Computed values

## B2 MgAg
rev-vdW-DF2 results
a-axis length: 3.308 angstrom
observed: a = 3.287 Å (CsCl type (B2))

## Cu6Sn5 (C2/c)
optB86b-vdW results
heat of formation: -0.03 eV per atom
observed: formation enthalpy = -77.4 kJ/mol, or -0.07293 eV/atom (η', 298 K)

## CdCl2-type CoCl2 (R-3m)
LAK results
atomic volume: 21.7 Å3/atom
observed: volume = 21.09 Å³/atom (diffraction)

## zircon-type ZrSiO4
r2SCAN+rVV10 results
static dielectric constant ε_0: 12.2
observed: static permittivity = 12 (tetragonal)

## triclinic Ce6Si4S17 (P-1)
r2SCAN+D4 results
atomic volume: 23.5 Å3/atom
observed: volume = 23.41 Å³/atom (diffraction)

## AgGaTe2 (I-42d)
PBE results
calculated E_g: 0.18 eV
observed: band gap = 1.32 eV

## 2H-MoSe2
BEEF-vdW results
calculated minimum vertical gap between the valence and conduction bands: 1.37 eV
observed: smallest direct gap = 1.55 eV (single crystal, 300 K, A exciton transition energy, exciton binding not added, piezoreflectance)

## orthorhombic Th2S3 (Pnma)
RPBE results
atomic volume: 23.9 Å3/atom
observed: volume = 23.61 Å³/atom (diffraction)

## alpha-Sr3(PO4)2
r2SCAN0 results
elastic constant C33: 211 GPa
elastic constant C44: 50.2 GPa
elastic constant C66: 48.7 GPa

## tetragonal Zr2Co (I4/mcm)
HSEsol results
remark: in its own antiferromagnetic order
net magnetic moment μ: 0.00 μ_B/atom

## chalcopyrite AgAlSe2
rev-vdW-DF2 results
heat of formation: -0.60 eV per atom

## zircon-type YVO4, at the r²SCAN equilibrium geometry
PBEsol results
remark: on the structure from r²SCAN
clamped-ion dielectric permittivity ε(∞): 4.27

## elpasolite Cs2AgBiCl6, cell and ions relaxed in r2SCAN+rVV10
an optimally tuned hybrid with spin-orbit coupling results
calculated minimum vertical gap between the valence and conduction bands: 3.85 eV

## tetragonal SrCu2O2 (I4_1/amd)
rev-vdW-DF2 results
atomic volume: 14.7 Å3/atom

## α-GaTe
r2SCAN, corrected for spin-orbit coupling results
heat of formation: -0.44 eV per atom
observed: formation enthalpy = -78 kJ/mol, or -0.40421 eV/atom (298 K, calorimetry)

## orthorhombic AgNbO3 (Pbcm)
vdW-DF-cx results
heat of formation: -1.94 eV per atom

## tetragonal NaInTe2 (I4/mcm), cell and ions relaxed in r2SCAN+rVV10
G0W0 from PBE results
calculated minimum vertical gap between the valence and conduction bands: 1.67 eV

## dolomite CaMg(CO3)2 (R-3)
PBE0 results
calculated minimum vertical gap between the valence and conduction bands: 8.52 eV

## trigonal Li2ZrF6
rev-vdW-DF2 results
remark: without LO-TO splitting
highest optical phonon frequency at Γ: 566 cm⁻¹

## GaAs
vdW-DF3-opt2 results
a-axis length: 5.704 angstrom
observed: a = 5.654 Å (zinc blende, 300 K)

## orthorhombic BiO(IO3) (Pca2_1), cell and ions relaxed in r2SCAN+rVV10
CAM-B3LYP results
calculated E_g: 6.45 eV
observed: optical gap = 3.27 eV (indirect, hydrothermal photocatalyst powder, UV-vis diffuse reflectance Tauc)

## orthorhombic CaCl2 (Pnnm)
BEEF-vdW results
a-axis length: 6.364 angstrom
lattice constant b: 6.608 angstrom
unit-cell parameter c: 4.214 angstrom
observed: a = 6.261, b = 6.429, c = 4.167 Å (298 K, X-ray powder diffraction, on the paper's own axes)

## LuCoC2 (Amm2)
AM05 results
a-axis length: 3.400 angstrom
lattice constant b: 4.443 angstrom
unit-cell parameter c: 5.856 angstrom
observed: a = 3.421, b = 4.488, c = 5.989 Å (295 K, powder X-ray diffraction, on the paper's own axes)

## α-Al2O3 (R-3c)
revTPSS results
longitudinal sound speed c_l: 10.7 km s⁻¹
transverse sound velocity v_t: 6.27 km s⁻¹
Debye temperature (Θ_D): 1008 K
observed: longitudinal speed of sound = 11.1 km/s (sapphire, single crystal), transverse speed of sound = 6200 m/s (ceramic, 293 K, 99.8% Al2O3, 0.2% MgO, 96% dense), Debye temperature = 1033 K (corundum, 298 K, from elastic constants)

## hexagonal Ce3Ga3Ge2O10S3 (P-62c)
optB88-vdW results
heat of formation: -2.26 eV per atom

## CaAlSiN3 (Cc)
SCAN results
heat of formation: -1.55 eV per atom

## Heusler Fe2VSn
HSE06+D3 results
heat of formation: -0.01 eV per atom

## chalcopyrite LiGaTe2 (I-42d)
optB86b-vdW results
a-axis length: 6.352 angstrom
unit-cell parameter c: 11.876 angstrom
observed: a = 6.338, c = 11.701 Å (chalcopyrite, 300 K, powder XRD)

## spinel ZnCr2O4
r2SCAN+D3 results
calculated minimum vertical gap between the valence and conduction bands: 2.65 eV

## tetragonal CsAuBr3 perovskite (I4/mmm)
r2SCAN0 results
atomic volume: 35.5 Å3/atom

## eulytine (Bi4Si3O12)
revPBE results
atomic volume: 15.6 Å3/atom
observed: volume = 14.38 Å³/atom (diffraction)

## TiFe (Pm-3m)
LAK results
spin magnetic moment of Ti: 1.15 μ_B
spin magnetic moment of Fe: 2.60 μ_B